Calculated properties

At the r2SCAN meta-GGA level, BeB2Se4 (I-42m, tetragonal) shows a volume of 16.9 Å³/atom.
At the HSE06 hybrid DFT level, CdUO4 (Cmmm) shows a theoretical band gap of 3.86 eV.
According to r2SCAN meta-GGA, ScBiBa2O6 (Fm-3m, cubic) has a static permittivity of 26.8.
According to r2SCAN meta-GGA, FeSbTe (P21/c, monoclinic) (non-spin-polarized) has a volume of 20.4 Å³/atom.
At the anisotropic Eliashberg theory in PBEsol level, Tc2MoSi (Fm-3m, cubic) shows a superconducting temperature by anisotropic Eliashberg theory of 2.7 K.
Experimentally, SiO2 (α-quartz, P3121) has a band gap of 8.9 eV. According to HSE06 hybrid DFT, SiO2 (I-42d, tetragonal) has a theoretical band gap of 7.71 eV.
According to r²SCAN, for one domain at 0 K, tetragonal TiPbO3 has a size of the longitudinal piezoelectric coefficient d along c of 105.5 pC/N.
At the r2SCAN meta-GGA level, Ir3Zr7 (P4/mbm, tetragonal) shows an energy of formation of -0.63 eV/atom.
According to r2SCAN meta-GGA, BiLi3Br6 (P31m, trigonal) has a net moment of 0.00 μB/atom.
At the r2SCAN meta-GGA level, SrSbSeIF (P4/nmm, tetragonal) shows a width of the clear window above the lowest plasmon of 0.00 eV, a width of the hyperbolic range of photon energy of 1.48 eV, a chroma C* of 16, a lightness L* of 84, a redness a* of -4 and a yellowness b* of 16.
At the r²SCAN+rVV10 level, WTeBr4 (Cc, monoclinic) shows a density of 5.53 g/cm³ and a cohesive energy of 3.21 eV/atom.
At the PBEsol, from the Fermi surface level, HfTaPb5Te (P4/nmm) shows a mean plasma frequency of 4.76 eV.
According to r²SCAN+rVV10, La6Ge2I3Br4 (C2/m, monoclinic) has a highest plasma frequency of 2.75 eV and a ratio of the highest to the middle plasma frequency of 3.2.
At the r2SCAN meta-GGA level, Au5Cd (R32) shows a width of the hyperbolic range of photon energy of 0.00 eV, a chroma C* of 22, a lightness L* of 91, a redness a* of 1, a yellowness b* of 22 and a least plasma energy over polarisations of 7.98 eV.
According to r2SCAN meta-GGA, BaBi3 (Pm-3m) has a density of 9.31 g/cm³, an energy above competing phases of 74 meV/atom, a cohesive energy of 2.75 eV/atom and a states at Fermi level of 0.52 per eV per atom.
At the r2SCAN meta-GGA level, Mn2Os7C (P-6m2) shows a volume of 12.8 Å³/atom.
According to r²SCAN+rVV10, KTaTe2 (P21/m) has a volume of 27.8 Å³/atom.
In the lab, Bi2TeSe2 (R-3m) shows a density of 7.94 g/cm³ (tetradymite structure, from X-ray cell). According to rev-vdW-DF2, skippenite (Bi2TeSe2) has a density of 7.57 g/cm³ and an energy above competing phases of 37 meV/atom.
At the r²SCAN, for the best-conducting or the mean polarisation level, ZnPdCa (Pnma, orthorhombic) shows an energy of the lowest plasmon for the best-conducting or the mean polarisation of 6.81 eV.
According to r2SCAN meta-GGA, IrCaAs (P213, cubic) has a spin polarisation of the current, negative for the minority spin of 0.0 %.
In experiments on AlLa3 (Pm-3m), the density is 5.576 g/cm³ (cubic, X-ray density). At the r2SCAN meta-GGA level, AlLa3 (Pm-3m, cubic) shows a density of 5.95 g/cm³, an energy above competing phases of 39 meV/atom, a cohesive energy of 4.07 eV/atom and a states at Fermi level of 1.45 per eV per atom.
At the Boltzmann equation in PET-MAD, on a structure that the potential relaxed and DFT didn't level, Be3B3C3N (P63/mmc, hexagonal) (temperature: 300) shows a mean lattice thermal conductivity at 300 K by the Boltzmann equation in a learned potential of 63.88 W/(m K), a mean lattice thermal conductivity with one isotope of each element at 300 K by the Boltzmann equation in a learned potential of 66.10 W/(m K), a mean width of the phonons, as a share of their frequency, at 300 K by the Boltzmann equation in a learned potential of 0.5 %, a share of the lattice thermal conductivity that is tunnelling between modes at 300 K by the Boltzmann equation in a learned potential of 1 %, a share of the heat-carrying phonons' scattering that is by four-phonon collisions at 300 K by the Boltzmann equation in a learned potential of 3 % and a free path beyond which half of the heat is carried at 300 K by the Boltzmann equation in a learned potential of 83.9 nm.
According to r2SCAN meta-GGA, CsLaO2 (R3m) has an energy of formation of -2.77 eV/atom.
According to r²SCAN, from the Fermi surface, GaRuY4 (P21/m, monoclinic) has a mean plasma frequency of 2.03 eV.
In experiments on NbON (P21/c), the band gap is 2.1 eV (film). At the HSE06 hybrid DFT level, β-NbON shows a theoretical least direct gap of 2.88 eV.
At the harmonic phonons (r²SCAN+U, with PBEsol+U's Born charges) level, CrLi2O3 (C2/m, monoclinic) shows a lowest optical phonon at Γ (negative if imaginary) by r2SCAN+U of 182 cm⁻¹, a highest phonon at Γ without the LO shift by r2SCAN+U of 664 cm⁻¹, a lowest phonon among the waves that double the cell (negative if imaginary) by r2SCAN+U of 88 cm⁻¹, a most imaginary phonon (negative, or 0 if there is none) by r2SCAN+U of 0 cm⁻¹, a top of the phonon spectrum by r2SCAN+U of 733 cm⁻¹ and a mean phonon frequency by r2SCAN+U of 403 cm⁻¹.
At the r2SCAN meta-GGA level, LiLu(CN2)2 (C2/m) shows a volume of 12.3 Å³/atom.
According to r2SCAN meta-GGA, HfKCsCl6 (F-43m, cubic) has a density of 3.44 g/cm³, an energy above competing phases of 12 meV/atom and a cohesive energy of 4.04 eV/atom.
According to HSE06 hybrid DFT, Hg2Zn2(SO4)3 (C2/c) has a theoretical least direct gap of 4.16 eV.
According to Boltzmann equation in r²SCAN+rVV10, Ca3Sb2Te2S4 (R-3m, rhombohedral) has a mean lattice thermal conductivity in r2SCAN with dispersion forces at 300 K of 2.39 W/(m K).
According to anisotropic Eliashberg theory in PBEsol, with spin-orbit coupling, HgBa (Pm-3m, cubic) has a superconducting temperature by anisotropic Eliashberg theory, with spin-orbit coupling of 0.3 K.
At the the learned potential PET-MAD, at its own relaxed structure and not DFT's level, Al2RbPTe6 (P1, triclinic) shows a volume in a learned potential, at its own relaxed structure of 35.11 Å³ per atom, a formation energy in a learned potential, at its own relaxed structures of -0.497 eV per atom and an energy above rivals in a learned potential, at its own relaxed structures of 54 meV per atom.